Y₆InGaC₂ (Fm3̄m, #225), in the unit cell of Y₆AlGaC₂; PBEsol; G_VRH 68.31 GPa; Hill-averaged Young's modulus 162.2 GPa; elastic modulus C11 188.7 GPa; elastic modulus C12 35.15 GPa; elastic modulus C44 63.17 GPa; Poisson's ratio (Voigt–Reuss–Hill average) 0.187
Al₂SnO₅ (P1̄, #2), (001)-plane biaxial strain: +1.6%, cell clamped out of plane; PBE; calculated direct band gap 2.195 eV
Si₇C₆Ge (Imm2, #44), +0.8% strain applied along the [001] axis; PBE; mean atomic volume 12 Å³/atom
Na₄ZnPAs (R3m, #160); PBEsol; mean atomic volume 26 Å³/atom
delta2-MoN, (0001)-plane biaxial strain: +1%, cell clamped out of plane; LDA; density of states within about 0.2 eV of the Fermi energy 0.466 states/eV per atom; avg. Fermi velocity vF 6.916 10⁵ m/s
SiGe (Cm, #8), biaxially strained by +1.6% in the (001) plane; GFN1-xTB (tight binding); energy relative to the unstrained structure 5.576 meV atom⁻¹; avg. in-plane stress (+ = tension) 2.340 GPa
alpha-Si₃N₄ (P31c, #159), -3% [11̄00] uniaxial strain, lateral dimensions fixed; r2SCAN; calculated band gap 5.5 eV; vs observed: unstrained Si3N4 (P31c): optical gap = 5.6 eV (powder, diffuse reflectance edge)
SnSTe, sheet; PBEsol; work function 5.1 eV
Sn2SSe, sheet; PBE; ionization energy 4.5 eV
Li₂GeMoO₆ (R3̄, #148); HSE06@PBE; calculated band gap 4.0 eV
tetragonal GeO₂, biaxially strained by +1.5% in the (001) plane; PBE; length of lattice vector a 4.553 angstrom; cell length c 2.883 angstrom; density 5.812 g/cm3; average nearest-neighbor distance ⟨dNN⟩ 1.897 angstrom; min. Ge–1NN distance 1.897 angstrom; largest Ge–ligand distance in the first coordination shell 1.987 angstrom; vs observed: unstrained GeO2 (rutile, P42/mnm): a = 4.39, c = 2.86 Å; unstrained GeO2 (tetragonal, P42/mnm): density = 6.3 g/cm³
AgCrSSe (R3m, #160), external pressure of 6 GPa; PBEsol+U; largest single-site spin moment (m_max) 3.099 Bohr magnetons
BaAl₂HfO₆ (P4/mmm, #123); HSE06@PBE; calculated band gap 3.8 eV
ZrTiNb₄Si₁₂ (P2, #3); vdW-DF-cx; density of states within about 0.4 eV of the Fermi energy 0.275 states/eV per atom
HfSSe, sheet; PBEsol; ΔEf -1.5 eV per atom
RbAu (Pm3̄m, #221), biaxially strained by -3% in the (001) plane; PBE0; calculated band gap 0.0 eV